carbon dioxide in #64, at a pressure of 2 GPa
functional: r2SCAN+rVV10
atomic volume: 12 A^3/atom
lab value: CO2 (Pa-3) at ambient pressure: volume 14.82 Å³/atom (150 K, diffraction)

GaAg2Ca3 in #123
functional: GGA-PBEsol
density of states N(E) averaged over approximately EF ± 0.2 eV: 0.609 states/eV per atom
polycrystalline shear modulus in the Voigt-Reuss-Hill approximation: 22.71 GPa
Hill-averaged Young's modulus: 58.37 GPa
single-crystal elastic constant C13: 35.87 GPa
single-crystal elastic constant C44: 34.25 GPa
Poisson's ratio (Hill): 0.285

PtTi3S8 in #166, at a pressure of 4.5 GPa
functional: r2SCAN+D3(BJ)
atomic volume: 18 A^3/atom

RhSn2 in I4/mcm, +2% biaxial strain in the (110) plane
functional: r²SCAN
out-of-plane strain ε⊥ for the (110) orientation: -1.510 %

Co2CaAs2 in #139
functional: GGA-PBEsol
density of states N(E) averaged over approximately EF ± 0.2 eV: 0.567 states/eV per atom
spin polarization P close to the Fermi level: 22.92 %
max. atomic spin moment ms: 0.596 Bohr magnetons
spin-orbit-induced magnetic anisotropy energy (positive for an easy axis): 0.017 meV atom⁻¹
magnetocrystalline anisotropy energy density (positive for an easy axis): 0.170 MJ/m³
μ_orb of the most magnetic element: 0.033 Bohr magnetons
lab value: ordered moment 0.37 μB (for Co, 10 K, saturation magnetisation)

ZrMo4N4 in #87
functional: HSE
computed Eg: 0.0 eV

Sn5C4O in #71, ε_biax = +1.5% in the (001) plane
functional: r²SCAN
density of states N(E) averaged over approximately EF ± 0.2 eV: 0.145 states/eV per atom
strain energy per atom: 6.334 meV atom⁻¹
mean biaxial stress (tension positive): 4.724 GPa

CrNb5N6 in #12
functional: GGA-PBEsol
remark: not the ground state
average of the 6 shortest interatomic distances from the Nb site: 2.193 Å

Mo2NbSnS8 in #187
functional: HSE06+D3(BJ)
atomic volume: 18 A^3/atom

Sn5MnV2Si in #5, ε_biax = +3.6% in the (001) plane
functional: SCAN
net spin moment: 0.7 μB/atom

tantalum(V) nitride in #63
functional: r²SCAN
harmonic average of the effective mass of holes over crystal directions: 0.554 m_e

PdSr2RaO5 in #71, +0.8% uniaxial deformation along [010]
functional: GGA-PBEsol
density of states N(E) averaged over approximately EF ± 0.2 eV: 0.416 states/eV per atom
strain energy per atom: 0.429 meV atom⁻¹
σ (uniaxial, tension positive): 1.292 GPa

hafnium titanate in #113, ε_biax = +0.5% in the (001) plane
functional: GGA-PBEsol
remark: doubtful
CBM effective mass: 3.29 m_e

ZrIn4Te4 in #2, uniaxial [001] strain of +2%, laterally clamped
functional: B3PW91
computed smallest valence-to-conduction band gap at the same k-point: 0.609 eV

tungsten dioxide in #60
functional: r²SCAN
ρ_calc: 10.87 g/cm3
average nearest-neighbor distance ⟨dNN⟩: 2.003 Å
a-axis lattice constant: 4.905 Å
unit-cell parameter b: 5.697 Å
unit-cell parameter c: 4.718 Å
average of the 6 shortest interatomic distances from the W site: 2.028 Å
lab value: WO2 (P21/c): density 11.05 g/cm³

FeZn2 in I4/mmm, spins parallel
functional: r²SCAN
atomic volume: 13 A^3/atom